Pt$_{4}$AgTiCu$_{4}$ (space group Pmmm) (-3% (100) biaxial strain) was studied in r2SCAN (remark: without LO-TO splitting), where its highest zone-center phonon frequency equals 272 cm⁻¹.
Rh2O3(II)-type In$_{2}$O$_{3}$ (+3% (010) biaxial strain, out-of-plane dimension fixed) was studied in PBE0-1/3 (remark: without LO-TO splitting), where its highest zone-center phonon frequency equals 587 cm⁻¹. In the lab, unstrained In2O3 (cubic bixbyite, Ia-3) shows a highest zone-centre phonon of 628 cm⁻¹ (powder, 300 K, Raman scattering).
YPdCu4 (space group R3m) (on the lattice of YPdAu4) was studied in r2SCAN (remark: without LO-TO splitting), where its highest zone-center phonon frequency equals 166 cm⁻¹.
Within PET-OMat-S (machine-learned potential), Cr$_{3}$Co$_{4}$Ge$_{2}$ (space group P-3m1) (remark: without LO-TO splitting) is found to have a highest zone-center phonon frequency of 265 cm⁻¹.
MgHgZn3Te5 (space group R3m) was studied in MACE-MPA-0 (machine-learned potential) (remark: without LO-TO splitting), where its highest zone-center phonon frequency equals 253 cm⁻¹.
SnZn$_{4}$Se$_{5}$ (space group I-4m2) was studied in PBEsol (remark: without LO-TO splitting), where its highest zone-center phonon frequency equals 229 cm⁻¹.
CaRu2GeAs (space group I4mm) was studied in PBEsol (remark: without LO-TO splitting), where its highest zone-center phonon frequency equals 287 cm⁻¹.
C (space group R-3m) ([0001] axis strained by +3.6%, remaining dimensions unchanged) was studied in GFN1-xTB (tight binding) (remark: doubtful: the k-mesh, or the interpolation on it, may be too coarse; without LO-TO splitting), where its highest zone-center phonon frequency equals 1512 cm⁻¹. In the lab, unstrained C (diamond, Fd-3m) shows a highest zone-centre phonon of 1332 cm⁻¹ (single crystal, T2g, Raman).
ordered Mg$_{0.25}$Cd$_{0.25}$Hg$_{0.5}$Te (space group Pm) was studied in PET-MAD-S 1.6 (machine-learned potential) (remark: without LO-TO splitting), where its highest zone-center phonon frequency equals 249 cm⁻¹.
Cs$_{2}$TlInBr$_{4}$ (space group P2/m) was studied in MACE-MPA-0 (machine-learned potential) (remark: without LO-TO splitting), where its highest zone-center phonon frequency equals 81 cm⁻¹.
In2S2BrI (space group Cm) was studied in r2SCAN+D3(BJ) (remark: without LO-TO splitting), where its highest zone-center phonon frequency equals 316 cm⁻¹.
Within HSE06, H$_{4}$SnNI$_{3}$ (space group R3) (cell parameters taken from H$_{4}$SnNBr$_{3}$) (remark: without LO-TO splitting) is found to have a highest zone-center phonon frequency of 3418 cm⁻¹.